Simulation summary

With DFT-r2SCAN, we obtain for cubic ordered In₀.₇₅Al₀.₂₅P in No. 215 a cell volume per atom of 24.3 Å³/atom. With r²SCAN+rVV10, we obtain for rhombohedral Au1 O2 Sc1 in No. 166 a cell volume per atom of 13.7 Å³/atom. With DFT-r2SCAN, we obtain for tetragonal B2 O7 Si1 Sr2 in No. 113 a cell volume per atom of 11.1 Å³/atom. Calculations on monoclinic Cu3 Mg2 O6 Ta1 in No. 12 with DFT-r2SCAN yield a cell volume per atom of 11.8 Å³/atom. Calculations on tetragonal Au9 Cs1 Ga16 in No. 123 with r²SCAN+rVV10 yield a cell volume per atom of 20.1 Å³/atom. With r²SCAN+rVV10, we obtain for orthorhombic Br3 K1 Mg1 in No. 63 a cell volume per atom of 27.5 Å³/atom. With DFT-r2SCAN, we obtain for orthorhombic Ag1 Bi1 S2 in No. 62 a cell volume per atom of 25.3 Å³/atom. As measured, Ag1 Bi1 S2 (P-3m1) has a volume of 22.79 Å³/atom (diffraction). Calculations on rhombohedral Bi1 O12 Tm6 in No. 148 with DFT-r2SCAN yield a cell volume per atom of 13.2 Å³/atom. Calculations on triclinic Si1 Ta2 Te4 in No. 2 with r²SCAN+rVV10 yield a cell volume per atom of 25.8 Å³/atom. Calculations on monoclinic ordered Mg₀.₂Cd₀.₈O in No. 12 with DFT-HSE06 yield a cell volume per atom of 12.3 Å³/atom. Calculations on tetragonal ordered Ga₀.₅Al₀.₅P in No. 122 with DFT-r2SCAN yield a cell volume per atom of 20.4 Å³/atom. With vdW-DF-cx, we obtain for triclinic Br2 Cl1 I3 Nb1 Tl1 in No. 1 a cell volume per atom of 36.1 Å³/atom. Calculations on Ni2CuAs3 in P63/mcm with DFT-PBEsol yield a cell volume per atom of 14.4 Å³/atom. With DFT-r2SCAN, we obtain for tetragonal Sc3 Ta2 Ti1 in No. 99 a cell volume per atom of 21.5 Å³/atom. Calculations on tetragonal O6 Sn2 Zr1 in No. 136 with DFT-PBEsol yield a cell volume per atom of 12.4 Å³/atom. With r²SCAN+rVV10, we obtain for monoclinic Sb1 Se1 in No. 11 a cell volume per atom of 28.7 Å³/atom.